First-principles data

At the PET-MAD-S 1.6 (machine-learned potential) level, AlGaSc$_{3}$Sb$_{5}$ (space group Imm2) shows a K$_{0}$ of 49 GPa.
At the PET-MAD-S 1.6 (machine-learned potential) level, Ti2Rh3 (space group Immm) shows a K$_{0}$ of 177 GPa.
At the GGA-PBEsol level, Ge$_{3}$P$_{4}$ (space group P-43m) shows a K$_{0}$ of 60 GPa.
According to EAM (force field), Mo$_{8}$W (space group I4/mmm) has a K$_{0}$ of 274 GPa.
At the PET-OMat-S (machine-learned potential) level, ZnPt$_{2}$Ca$_{2}$ (space group Immm) shows a K$_{0}$ of 78 GPa.
At the MACE-MPA-0 (machine-learned potential) level, YBa$_{2}$SrTe$_{4}$ (space group P2/m) (at the lattice parameters of SrCa$_{2}$YTe$_{4}$) shows a K$_{0}$ of 68 GPa.
According to PET-OMat-S (machine-learned potential), AlTaSi (space group P3$_{1}$12) has a K$_{0}$ of 155 GPa.
At the Stillinger-Weber (force field) level, Zn5SeTe4 (space group I-4) shows a K$_{0}$ of 62 GPa.
At the MACE-MPA-0 (machine-learned potential) level, Al$_{2}$Mn$_{2}$La$_{2}$C (space group C2/m) shows a K$_{0}$ of 58 GPa.
According to MACE-MPA-0 (machine-learned potential), Ru$_{2}$Sr$_{3}$S$_{7}$ (space group I4/mmm) has a K$_{0}$ of 65 GPa.
As measured, SnO2 (P42/mnm) has a bulk modulus of 212.3 GPa (single crystal, 298 K, ultrasonic pulse superposition). According to GGA-PBEsol, SnO2 (space group I-42d) has a K$_{0}$ of 12 GPa.
According to MACE-MPA-0 (machine-learned potential), TiSc$_{2}$SbO$_{6}$ (space group R3) has a K$_{0}$ of 142 GPa.